First-principles data

At the HSE06 level, NaAgSe [P4/nmm, tetragonal] (+1.5% biaxial strain in the (001) plane) shows a theoretical minimum vertical band gap of 1.053 eV. At the LDA level, magnesium germanium nitride [R3m, rhombohedral] shows a theoretical minimum vertical band gap of 0.395 eV. Measurements on MgGeN2 (Pna21) find a band gap of 4.28 eV (film, optical transmittance). At the HSE06 level, orthorhombic barium titanate shows a theoretical minimum vertical band gap of 4.009 eV. Measurements on BaTiO3 (P4mm) find a smallest direct gap of 3.05 eV (298 K, optical absorption). According to GGA-PBE, gallium phosphide [R-3m, rhombohedral] (-1.5% biaxial strain in the (0001) plane) has a theoretical minimum vertical band gap of 1.297 eV. When unstrained GaP (F-43m) is measured, the smallest direct gap is 2.9 eV (0 K). At the GW (G0W0 from PBE) level, lithium orthoantimonate [P-43m, cubic] shows a theoretical minimum vertical band gap of 6.564 eV. At the PBE+D3(BJ) level, AgCu5I6 [Pm] (+1.5% uniaxial strain along [010]) shows a theoretical minimum vertical band gap of 1.005 eV. At the LDA level, lithium hexafluorobismuthate [R-3, rhombohedral] shows a theoretical minimum vertical band gap of 3.232 eV. At the HSE06@PBE level, rutile germanium dioxide [P4_2/mnm, tetragonal] (+0.8% biaxial strain in the (001) plane) shows a theoretical minimum vertical band gap of 3.809 eV. As measured, unstrained GeO2 (rutile, P42/mnm) has a band gap of 4.68 eV. According to PBE0@PBE, tungsten dichloride dioxide [Pmc2_1, orthorhombic] (-3% uniaxial strain along [100], other dimensions held) has a theoretical minimum vertical band gap of 3.976 eV. In the lab, unstrained WO2Cl2 (Cc) shows a band gap of 2.8 eV (UV-vis diffuse reflectance). According to HSE06@PBE, CdZn5S5Se [P3m1, trigonal] has a theoretical minimum vertical band gap of 2.205 eV. According to GGA-PBE, InGa2Al2Sb5 [Cm] has a theoretical minimum vertical band gap of 0.185 eV. At the GW (G0W0 from PBE) level, monoclinic sodium hydroxide (+1.5% uniaxial strain along [010]) shows a theoretical minimum vertical band gap of 5.884 eV. According to PBE+D3(BJ), Al2SeS [P-3m1] has a theoretical minimum vertical band gap of 2.358 eV. At the LDA level, ordered Mg0.5Hg0.5Sn0.5Ge0.5O3 [R3, rhombohedral] shows a theoretical minimum vertical band gap of 1.207 eV. According to PBEsol+D3(BJ), GaS [R3m] (+2.4% uniaxial strain along [0001]) has a theoretical minimum vertical band gap of 1.911 eV. Measurements on unstrained GaS (P63/mmc) find a smallest direct gap of 2.92 eV (modulated reflectance at room temperature). At the PBE0 level, ordered Ge0.25Si0.75O2 [P2/m, monoclinic] (-3.6% uniaxial strain along [100]) shows a theoretical minimum vertical band gap of 6.398 eV. At the HSE06@PBE level, Si2N2O [Cmc21] (+2.4% biaxial strain in the (001) plane) shows a theoretical minimum vertical band gap of 6.166 eV. According to GW (G0W0 from PBE), galena (PbS) [Fm-3m] (+2.4% uniaxial strain along [001], other dimensions held) has a theoretical minimum vertical band gap of 0.694 eV. As measured, unstrained PbS (rocksalt, Fm-3m) has a smallest direct gap of 0.41 eV (300 K, direct). At the HSE06@PBE level, KO3Cl [R3m] (on the lattice of KO3Br) shows a theoretical minimum vertical band gap of 6.891 eV. As measured, unstrained KO3Cl (P21/m) has a band gap of 8.0 eV (reflection and photoemission yield spectra). According to HSEsol, MgZn4O5 [I-4m2] has a theoretical minimum vertical band gap of 2.676 eV. In the lab, Zn0.8Mg0.2O (alloy, Fm-3m) shows a smallest direct gap of 4.73 eV (film, abstract says band gap). According to HSE06, aluminum nitride (+2% biaxial strain in the (0001) plane, other dimensions held) has a theoretical minimum vertical band gap of 4.913 eV. Measurements on unstrained AlN (P63mc) find a band gap of 6.28 eV. According to GGA-PBE, ordered GeHf0.5Ti0.5O3 [I4mm, tetragonal] (at 6 GPa) has a theoretical minimum vertical band gap of 2.473 eV. According to r²SCAN, PbCaTi2O6 [P4/mmm, tetragonal] (on the lattice of PbCaZr2O6) has a theoretical minimum vertical band gap of 1.976 eV. At the HSE06@PBE level, ordered Al2Ge0.5Si0.5S5 [Pmn2_1, orthorhombic] shows a theoretical minimum vertical band gap of 3.094 eV. At the HSEsol level, Sc2InN3 [P-3m1, trigonal] shows a theoretical minimum vertical band gap of 2.595 eV. According to PW91, ordered LiTa0.5Nb0.5O3 [R3, rhombohedral] has a theoretical minimum vertical band gap of 3.365 eV. At the PBE0@PBE level, SnSiO4 [Cmmm] (+1.6% uniaxial strain along [100]) shows a theoretical minimum vertical band gap of 4.608 eV. According to GGA-PBEsol, PbSi7C8 [P3m1] (remark: doubtful: the gap is so narrow that the bands may be crossed or inverted) has a theoretical minimum vertical band gap of 0.809 eV. At the mBJ level, YScGa2O6 [P-3m1] shows a theoretical minimum vertical band gap of 5.091 eV. According to GGA-PBE, TaVMoO8 [Cm, monoclinic] has a theoretical minimum vertical band gap of 1.546 eV. At the HSE06 level, 6H-silicon carbide [P6_3mc, hexagonal] (+1.5% uniaxial strain along [0001]) shows a theoretical minimum vertical band gap of 4.125 eV. In experiments on unstrained SiC (3C, F-43m), the smallest direct gap is 6.0 eV (298 K). At the PBEsol0 level, Sc3Ga2AlN6 [Cm] (-0.8% biaxial strain in the (100) plane) shows a theoretical minimum vertical band gap of 4.347 eV.